At the DFT-PBE level, Ba3ThSe7 [Imm2] shows a calculated lowest direct bandgap of 0.92 eV.
According to DFT-HSE06, rhombohedral InF<sub>3</sub> (indium(III) fluoride) [#167] has a calculated lowest direct bandgap of 6.33 eV. In the lab, it shows a band gap of 8.2 eV.
According to B3LYP, alpha-sodium iridate has an E<sub>f</sub> of -1.39 eV/atom.
At the optB86b-vdW level, hcp cadmium metal [#194] shows an incompressibility of 51 GPa. Experimentally, it has a bulk modulus of 46.7 GPa (298 K, isothermal).
According to optB86b-vdW, tetragonal scheelite bismuth orthovanadate [#88] has a cell parameter a of 5.134 Å and a unit-cell edge length c of 11.661 Å. Measurements on it find a = 5.147, c = 11.722 Å (tetragonal scheelite type).
According to B3LYP, CdCl2-type NiI2 [R-3m] (remark: it relaxed far from the starting structure; in its own antiferromagnetic order) has a magnetization M of 0.00 Bohr magnetons per atom.
According to DFT (LDA), orthorhombic CaBi<sub>2</sub> [#63] has a V/N of 28.8 Å^3/atom. In experiments on it, the volume is 30.82 Å³/atom (diffraction).
At the DFT-PBE level, V5Si3 [I4/mcm] shows an E<sub>f</sub> of -0.59 eV/atom. Experiment gives V5Si3 (I4/mcm) a formation enthalpy of -393 kJ/mol (298 K).
At the r2SCAN+D3 level, double perovskite barium magnesium tungstate [#225] shows a V/N of 13.2 Å^3/atom. As measured, it has a volume of 13.32 Å³/atom (diffraction).
According to r2SCANh, zircon-type YAsO4 [I41/amd] has a cell parameter a of 7.052 Å and a unit-cell edge length c of 6.281 Å. In the lab, it shows a = 7.039, c = 6.272 Å (chernovite, single crystal).
At the r2SCAN+rVV10, corrected for spin-orbit coupling level, orthorhombic platinum silicide shows an E<sub>f</sub> of -0.66 eV/atom. When PtSi (Pnma) is measured, the formation enthalpy is -120 kJ/mol (298.15 K).
At the OFR2 level, orthorhombic GeS [Pnma] shows an E<sub>f</sub> of -0.25 eV/atom. When GeS (Pnma) is measured, the formation enthalpy is -69 kJ/mol, or -0.358 eV/atom (298 K).
At the MS2 level, cubic Co<sub>2</sub>MnSn [#225] shows a magnetization M of 1.25 Bohr magnetons per atom. Experimentally, it has a saturation moment per atom of 1.27 μB.
According to r2SCAN+rVV10, hexagonal PbTaSe<sub>2</sub> [#187] has an E<sub>f</sub> of -0.77 eV/atom.
According to r2SCAN0, Sr2AlNbO6 [Fm-3m] has a static ε<sub>r</sub> of 24.0. When Sr2AlNbO6 (Fm-3m) is measured, the static permittivity is 25 (ceramic, microwave frequency).
According to vdW-DF-cx, monoclinic Na<sub>6</sub>Si<sub>3</sub>OS<sub>8</sub> [#14] has a V/N of 21.9 Å^3/atom.
According to DFT-PBE, Rb2CO3 [P21/c] has a V/N of 19.4 Å^3/atom. In the lab, Rb2CO3 (P21/c) shows a volume of 17.97 Å³/atom (diffraction).
According to DFT-PBEsol, orthorhombic ZnSeO<sub>3</sub> (zinc selenite) [#61] has a cell parameter a of 6.200 Å, a b-axis lattice constant of 11.925 Å and a unit-cell edge length c of 7.268 Å. Measurements on it find a = 6.225, b = 11.976, c = 7.188 Å (diffraction, on the paper's own axes).
According to vdW-DF3-opt2, 2H-SnS2 [P-3m1] has a second-order elastic constant C<sub>33</sub> of 30.1 GPa, a second-order elastic constant C<sub>44</sub> of 11.1 GPa and a second-order elastic constant C<sub>66</sub> of 45.0 GPa. In experiments on SnS2 (P-3m1), the C33 is 39 GPa (2H (also labelled 1T), trigonal berndtite, single crystal, 295 K, rho*v_L^2 from time-domain Brillouin scattering velocity).
According to HSEsol, pyrite-type ruthenium disulphide [#205] has an E<sub>f</sub> of -0.90 eV/atom. As measured, RuS2 (Pa-3) has a formation enthalpy of -47 kcal/mol (298 K).
According to DFT-PBEsol, TaCl3 [C2/m] has a V/N of 24.4 Å^3/atom. Measurements on TaCl3 (Fd-3m) find a volume of 41.17 Å³/atom (diffraction).
At the r2SCAN0 level, A15 trichromium silicide shows an effective isotropic shear modulus μ of 74.2 GPa, an isotropic Young's modulus of 181 GPa and a ν (polycrystalline) of 0.221. When it is measured, the shear modulus is 137 GPa, the Young's modulus is 350 GPa and the Poisson's ratio is 0.286.
According to DFT-PBEsol, K2EuGeSe5 [P21/c] has a μ<sub>spin</sub>(Eu) of 6.70 μ_B.
At the revPBE+D3 level, hauerite (manganese disulfide) (remark: D3 may have made this false) shows an E<sub>f</sub> of -0.70 eV/atom. As measured, it has a formation enthalpy of -223.8 kJ/mol (hauserite, 298.15 K).